Simulation summary

DFT (r2SCAN) gives Y3Rh2Si3 [Cmcm, No. 63] an atomic volume of 19.1 Å^3/atom. DFT (r2SCAN) gives Sc8ZnIn23 [P4/mmm, No. 123] an atomic volume of 22.3 Å^3/atom. DFT (r2SCAN) gives Pd12ZnBi3 [P4/mmm, No. 123] an atomic volume of 16.6 Å^3/atom. DFT (r2SCAN) predicts that YAlC [P4/nmm, No. 129] has an atomic volume of 16.8 Å^3/atom. DFT (r2SCAN) gives Ca2P2S6 [P2_1/c, No. 14] an atomic volume of 22.2 Å^3/atom. DFT (r2SCAN) predicts that CaZn3 [Cmcm, No. 63] has an atomic volume of 19.5 Å^3/atom. DFT (r2SCAN) gives NaPd6Si4 [P-6m2, No. 187] an atomic volume of 15.1 Å^3/atom. DFT (r2SCAN) predicts that LaNiCuSi2 [I-4m2, No. 119] has an atomic volume of 16.6 Å^3/atom. hybrid DFT (HSE06) predicts that X1-La2SiO5 has an atomic volume of 14.7 Å^3/atom. DFT (r2SCAN) gives La3Zn4Ga4 [Immm, No. 71] an atomic volume of 21.8 Å^3/atom. r²SCAN+rVV10 gives Y4Mo4O11 [Pbam, No. 55] an atomic volume of 12.5 Å^3/atom. In experiments on it, the volume is 12.54 Å³/atom (293 K, diffraction). DFT (r2SCAN) gives Zr6ON2 [P-31m, No. 162] an atomic volume of 16.0 Å^3/atom.